DFT results

wurtzite cadmium(II) selenide
functional: HSE
computed band gap: 1.2 eV
lab value: band gap = 1.7 eV (bulk)

2H-carborundum, -0.75% biaxial strain in the (10-10) plane
functional: CHGNet 0.3.0 (machine-learned potential)
V/N: 10 Å³/atom
lab value: unstrained SiC (P63mc): volume = 10.34 Å³/atom (diffraction)

Ga7BN8 [Pm, No. 6]
functional: GLLB-SC
harmonic average of the effective mass of holes over crystal directions: 0.566 m0

reidite (zirconium(IV) silicate) [I41/a, No. 88], -2% biaxial strain in the (100) plane
functional: GGA-PBEsol
harmonic average of the effective mass of holes over crystal directions: 1.290 m0
strain-induced change in total energy: 10.60 meV per atom
half-trace of the in-plane stress tensor (compression negative): -8.552 GPa

HfCoGa5 [P4/mmm], -0.5% biaxial strain in the (001) plane
functional: GGA-PBE
V/N: 16 Å³/atom

PbZnTe2 [P3m1, No. 156]
functional: LDA
formation energy: -0.2 eV atom⁻¹

Mo4Se3S5 [Cm], -1.2% biaxial strain in the (100) plane
functional: r2SCAN+rVV10
harmonic average of the effective mass of holes over crystal directions: 0.875 m0

CdZn3S2Se2 [P3m1, No. 156]
functional: PET-OMAD-S (machine-learned potential)
formation energy: -0.7 eV atom⁻¹

Pd2Ni2GeSi [P-6m2, No. 187]
functional: PET-OMat-S (machine-learned potential)
c11: 74.32 GPa
c12: 369.5 GPa
c13: 100.8 GPa
c33: 238.3 GPa
c44: 22.71 GPa

Ag5PdSn2 [Pmm2, No. 25]
functional: vdW-DF
formation energy: 0.0 eV atom⁻¹

CaCNP [R3m, No. 160]
functional: GGA-PBEsol
harmonic average of the effective mass of holes over crystal directions: 0.436 m0

NbSeTe [P63mc, No. 186]
functional: PBE+D3(BJ)
formation energy: -0.6 eV atom⁻¹

Pt3Ag [Cmmm, No. 65], -1% uniaxial strain along [001]
functional: EAM (force field)
V/N: 15 Å³/atom
lab value: unstrained Pt3Ag (Pm-3m): volume = 14.83 Å³/atom (diffraction)

CuBiTe2 [R-3m, No. 166]
functional: r²SCAN
ρ_calc: 8.142 g/cc
mean nearest-neighbour (NN) spacing: 2.929 angstrom
cell parameter a: 4.241 angstrom
lattice constant c: 20.73 angstrom
average distance from the Te site to its 6 nearest neighbors: 3.004 angstrom

Sr3Ti2HfO9 [P4/mmm]
functional: GGA-PBE
ρ_calc: 5.818 g/cc
mean nearest-neighbour (NN) spacing: 2.141 angstrom
cell parameter a: 4.028 angstrom
lattice constant c: 11.98 angstrom
average distance from the Hf site to its 6 nearest neighbors: 2.046 angstrom

WO2 (tungsten(IV) oxide) [I41/amd, No. 141]
functional: revTPSS
computed band gap: 0.0 eV

Mn3Co6Ga2Sn [P-3m1]
functional: GGA-PBEsol
computed band gap: 0.0 eV

Au2PdAg [F-43m, No. 216]
functional: r²SCAN
remark: doubtful: the cell is unstable against strain in DFT
c11: 130.5 GPa
c12: 150.9 GPa
c44: 77.33 GPa

CeNO4 [I41/amd]
functional: GGA-PBE
largest local magnetic moment (spin contribution): 0.923 Bohr magnetons

CuPt-ordered Ga2AsSb [R3m, No. 160], -1.5% uniaxial strain along [0001]
functional: GGA-PBEsol
strain-induced change in total energy: 2.057 meV per atom
σ (uniaxial, tension positive): -1.629 GPa

MgZnO2 [P3m1]
functional: LDA
V/N: 11 Å³/atom

SnSSe [Cm, No. 8], +2% biaxial strain in the (001) plane
functional: PBE+D3(BJ)
me*: 0.34 m0

TiSiTaC3 [C2221, No. 20]
functional: PET-OMAD-S (machine-learned potential)
formation energy: 0.0 eV atom⁻¹

α-GeSe [Pnma]
functional: rSCAN
harmonic average of the effective mass of holes over crystal directions: 1.150 m0

Cu4Mn4PAs3 [Amm2, No. 38], +1% biaxial strain in the (001) plane
functional: GGA-PBEsol
remark: not the ground state
ρ_calc: 7.659 g/cc
mean nearest-neighbour (NN) spacing: 2.373 angstrom

rocksalt lead monotelluride
functional: PBE0@PBE
computed minimum direct energy gap: 1.509 eV
lab value: smallest direct gap = 0.32 eV (rocksalt, 300 K, direct)

MgGe2ZrO5 [P3m1, No. 156], +1.5% biaxial strain in the (0001) plane, other dimensions held
functional: LDA
harmonic average of the effective mass of holes over crystal directions: 3.806 m0

ZrP2 (zirconium diphosphide) [Pnma, No. 62]
functional: GGA-PBE
remark: doubtful: it includes the strain energy of another functional's geometry
formation energy: -1.0 eV atom⁻¹

In5N2Sb3 [I-4m2, No. 119], +1.6% biaxial strain in the (001) plane
functional: revPBE+D3(BJ)
electronic DOS in a window of about ±0.2 eV centered on the Fermi energy: 0.344 states/eV per atom

Zn6SSe5 [P3m1, No. 156]
functional: AM05
formation energy: -0.6 eV atom⁻¹

TaSb2VO10 [Amm2, No. 38]
functional: GGA-PBEsol
computed band gap: 1.3 eV

B2 TiRh [Pm-3m, No. 221]
functional: WC
electronic DOS in a window of about ±0.2 eV centered on the Fermi energy: 1.409 states/eV per atom
mean Fermi speed: 3.494 10⁵ m/s